* In3AsSe3 (Amm2): r2SCANh calculated bandgap 1.00 eV
* YMgHgCd (F-43m): r2SCAN room-temperature resistivity 11.7 μΩ-cm
* TiO(SO4) (Pnma): r2SCAN+rVV10 total magnetic moment per atom 0.00 μB/atom
* Rb2CaMg(BO3)2 (No. 164): HSE06 calculated bandgap 5.64 eV
* SrBrCl (P4/nmm): HSE06 calculated bandgap 5.66 eV
* Sr2CaWO6 (I4/m): a calculation of effective masses (r2SCAN on HSE06's structure, without spin-orbit coupling) average hole effective mass (r2SCAN) 4.83 m0, DOS effective mass of electrons mde 2.08 m0, electron effective mass in the lightest direction 0.68 m0, heaviest principal electron mass 1.38 m0, splitting between the lowest and next conduction bands at the conduction band minimum 1.05 eV, hole DOS mass 15.91 m0
* half-Heusler CaAuBi: r2SCAN mass per unit volume 8.98 g/cm3, E_hull (compound itself excluded from the hull) -100 meV atom⁻¹, D(EF) 0.09 per eV per atom
* GdReMnH7 (R3m): r2SCAN total magnetic moment per atom 0.00 μB/atom
* Ra3SnS4 (No. 36): r2SCAN+rVV10 mass per unit volume 5.95 g/cm3, E_hull (compound itself excluded from the hull) -4 meV atom⁻¹, cohesive energy 4.48 eV atom⁻¹
* MgS2 (No. 205): HSE06 calculated smallest valence-to-conduction band separation at the same k-point 3.75 eV
* HgOs3O9 (No. 164): r2SCAN formation energy -0.86 eV atom⁻¹
* CsAlSiSe4 (No. 82): r2SCAN+rVV10 total magnetic moment per atom 0.00 μB/atom
* BeAl2SnAs4 (No. 82): r2SCAN formation energy -0.43 eV atom⁻¹
* Hg3PoF6 (No. 1): HSE06 calculated bandgap 2.91 eV
* alpha-CaF2: r2SCAN mass per unit volume 3.22 g/cm3, E_hull (compound itself excluded from the hull) -1389 meV atom⁻¹, cohesive energy 5.53 eV atom⁻¹ [experiment: density = 3.18 g/cm³ (cubic, 293 K), cohesive energy = 374 kcal/mol]
* Ba4Hf3TiO12 (No. 229): HSE06 calculated bandgap 4.32 eV
* CuS (Cm): PBEsol room-temperature resistivity 26.5 μΩ-cm
* Li2SiCl6 (No. 162): r2SCAN+rVV10 formation energy -1.56 eV atom⁻¹
* takedaite (Ca3(BO3)2): r2SCAN+rVV10, averaged at 300 K average hole effective mass 1.83 m0
* AgRhGeO4 (No. 62): r2SCAN formation energy -1.10 eV atom⁻¹
* KAg3Se2 (No. 12): r2SCAN+rVV10 formation energy -0.50 eV atom⁻¹
* AlNS2Cl6 (No. 44): HSE06+D3 formation energy -0.72 eV atom⁻¹
* K3Sb (No. 194): optB86b-vdW formation energy -0.46 eV atom⁻¹ [experiment: formation enthalpy = -180 kJ/mol (298 K, thermochemical tables)]
* Sr2Ga2I (No. 166): r2SCAN total magnetic moment per atom 0.00 μB/atom